{"formula": "Na3NbS2Se2", "sg": "Fmm2", "case": "neutral Nb-on-Na antisite (14-fold site), 32-atom cell", "xc": "HSE06", "mean outward displacement of first-shell atoms from the defect site [Å]": -0.164, "displacement d_max of the most displaced host atom [Å]": 1.222}
{"formula": "monoclinic VTi2N3", "sg": "P2_1/m, no. 11", "case": "(010) surface, 8.8 Å thick layer", "xc": "PET-OMAD-S (machine-learned potential)", "surface energy per unit area [J/m^2]": 2.7}
{"formula": "Pb2SeTe", "sg": "Pmmn", "observed": "PbSe0.5Te0.5 (alloy, Fm-3m): band gap = 0.3 eV (300 K, optical gap)", "xc": "TASK", "calculated minimum direct band gap [eV]": 1.455}
{"formula": "tetragonal AlAgPdPt", "sg": "P4mm, no. 99", "case": "neutral antisite palladium on the silver sublattice (PdAg), supercell size: 32 atoms", "xc": "r2SCAN", "density of electronic states g(E) within roughly 0.4 eV on either side of the Fermi level [states/eV per atom]": 0.274}